DFT (LDA) run on MnBr2, sheet (remark: not the ground state) finished: electron affinity (EA) = 4.89 eV
SevenNet-0 (machine-learned potential) run on PbSi4Ge5 (Imm2) finished: B0 = 57 GPa
PET-MAD-S 1.6+D3(BJ) (machine-learned potential) run on α-trisilicon tetranitride (P31c), under biaxial strain of +0.8% in the (11-20) plane finished: V/N = 10.5 Å³ per atom; vs experimental value: unstrained Si3N4 (P31c): volume 10.49 Å³/atom (diffraction)
DFT-PBEsol run on CoPtW6 (Pm-3), constrained to the W6PtAl lattice finished: average nearest-neighbour interatomic distance = 2.533 angstrom, average Co-site bond length (12 nearest neighbors) = 2.771 angstrom
rev-vdW-DF2 run on Ge2As2Te5 (P-3m1), under biaxial strain of +0.8% in the (0001) plane finished: strain energy per atom = 0.897 meV/atom, avg. in-plane stress (+ = tension) = 0.667 GPa
DFT-PBEsol run on SiSn (P-3m1) finished: density = 4.605 g/cm³, average nearest-neighbour interatomic distance = 2.533 angstrom, unit-cell edge length a = 4.149 angstrom, cell parameter along the c axis = 7.100 angstrom, average Sn-site bond length (4 nearest neighbors) = 2.691 angstrom
PBE0@PBE run on GeSi2O6 (C2), under biaxial strain of +1.5% in the (001) plane finished: calculated smallest direct gap = 7.420 eV
DFT-PBE run on half-Heusler YPdBi (F-43m), +3% uniaxial strain along [110], other dimensions held finished: lowest zone-center optical phonon frequency (negative if imaginary) = 110.7 cm^-1
DFT-PBEsol run on B2 VRu (Pm-3m) finished: electronic density of states near the Fermi level (within about 0.2 eV) = 1.531 states/eV per atom, mean magnitude of the group velocity on the Fermi surface = 3.142 10⁵ m/s, G_VRH = 89.72 GPa, Young's modulus E in the Hill approximation = 242.9 GPa, C11 = 364.9 GPa, C12 = 231.8 GPa
PET-OMat-S (machine-learned potential) run on CaTi4S8 (R-3m), +1% uniaxial strain along [11-20] finished: strain energy per atom = 0.717 meV/atom, uniaxial stress (+ tensile, − compressive) = 1.044 GPa
MACE-MPA-0 (machine-learned potential) run on HfSrO2 (R3m) finished: V/N = 17.9 Å³ per atom
DFT-PBEsol run on AlScMgO4 (R3m), at 4 GPa finished: unit-cell edge length a = 3.219 angstrom, cell parameter along the c axis = 24.64 angstrom, density = 3.610 g/cm³, average nearest-neighbour interatomic distance = 1.915 angstrom, shortest Al nearest-neighbour distance = 1.841 angstrom, largest Al–ligand distance in the first coordination shell = 1.859 angstrom
DFT-r2SCAN run on TaInS2Se2, 2D sheet (remark: doubtful) finished: IP = 5.94 eV
DFT-PBE run on Ag3LiCl4 (P-43m) finished: ΔHf = -0.82 eV atom⁻¹
DFT-PBEsol run on AlGa3O6 (Cm), under biaxial strain of -3% in the (001) plane finished: V/N = 9.8 Å³ per atom
PET-OMat-S (machine-learned potential) run on MnSe (manganese monoselenide) (Cmc21) (remark: doubtful) finished: V/N = 26.1 Å³ per atom; vs experimental value: MnSe (P63mc): volume 24.70 Å³/atom (diffraction)
DFT-PBE run on NiCoGeSi (Pmn21), +1.2% [010] uniaxial strain finished: calculated electronic band gap = 0.00 eV
DFT-PBE run on Al2Ga4InYN8 (Pm), +1.2% [100] uniaxial strain finished: hole effective mass (harmonic mean over directions) = 0.856 m₀
DFT-PBEsol run on GaYN2 (R-3m) finished: lowest zone-center optical phonon frequency (negative if imaginary) = 90.54 cm^-1, mean electronic dielectric constant ε∞ = 9.046, long-wavelength index of refraction (isotropic average) = 3.008
DFT-PBEsol run on tetragonal platinous sulfide, shear strain of +1.8% between the [110] and [001] directions (remark: without LO-TO splitting) finished: highest phonon wavenumber at q = 0 (without LO–TO splitting) = 475 cm^-1
PET-OMat-S (machine-learned potential) run on Ni2CoWSi8 (P4mm) (remark: without LO-TO splitting) finished: highest phonon wavenumber at q = 0 (without LO–TO splitting) = 398 cm^-1
DFT-r2SCAN run on AlInPSb (P3m1), under biaxial strain of -2.4% in the (10-10) plane finished: cell parameter along the c axis = 6.907 angstrom, density = 4.625 g/cm³, average nearest-neighbour interatomic distance = 2.526 angstrom, shortest Al nearest-neighbour distance = 2.479 angstrom, largest Al–ligand distance in the first coordination shell = 2.618 angstrom, εzz (z normal to the (10-10) plane) = 1.813 %
GW (G₀W₀@PBE) run on PbTiO3 (lead(II) titanate) (Amm2), constrained to the BaTiO3 lattice finished: calculated electronic band gap = 3.61 eV
DFT-PBEsol run on CoIrNi (P3m1) (remark: doubtful) finished: V/N = 11.9 Å³ per atom